Calculated properties

* zircon-type HfSiO4: r2SCAN meta-GGA (remark: doubtful: it includes the strain energy of another functional's geometry) formation energy from the elements -3.51 eV/atom; vs expt.: formation enthalpy = -2050 kJ/mol (powder, 298 K, drop solution calorimetry)
* Ni4GeSi3 (R3), Ag substituting for Ni (next to 1 Ge, 6 Ni and 6 Si), 1 in 16: DFT (PBE) substitutional energy 2.34 eV
* LuTe (P6_3/mmc, no. 194), (10-10) face, 10.4 Å slab: DFT (PBEsol) mean nearest-neighbour distance 2.919 Å, vertical distance between the film's topmost and bottommost nuclei 9.260 Å, minimum atomic pair distance r_min 2.866 Å
* YTaO4 (P2_1/c, no. 14), (0 1 0) face, 4.9 Å slab: DFT (PBEsol) ionisation energy 7.65 eV
* Na3OCl (Pm-3m, no. 221), Se-for-Cl substitution, 1-in-8 replacement: MACE-MPA-0 (machine-learned potential) substitutional energy 1.04 eV
* monoclinic InSe (C2/m), sheet, 3 layers: DFT-LDA ionisation energy 5.69 eV
* SiO2 (P1, no. 1): PBEsol+D3(BJ) computed largest Eg near the Fermi energy 5.770 eV, computed gap between the highest occupied and lowest unoccupied levels 5.770 eV; vs expt.: SiO2 (quartz, P3121): band gap = 9.0 eV (approximate)
* Fe (Fm-3m): DFT-LDA near-Fermi-level density of states (DOS, window half-width ≈ 0.4 eV) 1.622 states/eV per atom, maximum local spin moment 0.000 μ_B; vs expt.: Fe (γ, Fm-3m): ordered moment = 0.7 μB (for Fe, neutron diffraction)
* BaSi2 (P6/mmm, no. 191), (11-20) face, 16.4 Å slab: DFT (PBEsol) (remark: doubtful) near-Fermi-level density of states (DOS, window half-width ≈ 0.2 eV) 0.412 states/eV per atom
* Cu3AgBr4 (P-43m, no. 215): DFT (PBE) vL (polycrystal) 3.181 km s⁻¹, S-wave velocity of the polycrystalline material 1.353 km s⁻¹, Debye temperature ΘD from the average sound velocity 155.2 K
* LaRu2Si2 (I4/mmm, no. 139), Pt-for-Ru substitution, 1-in-10 replacement: PET-OMAD-S (machine-learned potential) substitutional energy -0.92 eV
* Ga3BAs4 (P-43m, no. 215), C-for-As substitution, 1-in-16 replacement: DFT (PBE) computed largest Eg near the Fermi energy 0.552 eV, computed gap between the highest occupied and lowest unoccupied levels 0.000 eV
* Cu4BrCl3 (P-43m): PET-OMAD-S+D3(BJ) (machine-learned potential) S-wave velocity of the polycrystalline material 1.312 km s⁻¹, Debye temperature ΘD from the average sound velocity 167.8 K
* NbBiCl (P3m1), sheet, 1 layer: DFT-LDA near-Fermi-level density of states (DOS, window half-width ≈ 0.2 eV) 0.564 states/eV per atom
* Fe2Pt3Ni3 (Pmm2, no. 25), neutral Pt antisite on the Fe site (site 2 of 2), periodic cell with 32 atoms: DFT (PBEsol) mean outward displacement of first-shell atoms from the defect site 0.043 Å, maximum atomic displacement in the host lattice 0.109 Å
* CsCl-type CsH (Pm-3m), (110) surface, 16.3 Å film: HSE06 hybrid DFT electron affinity χ 0.79 eV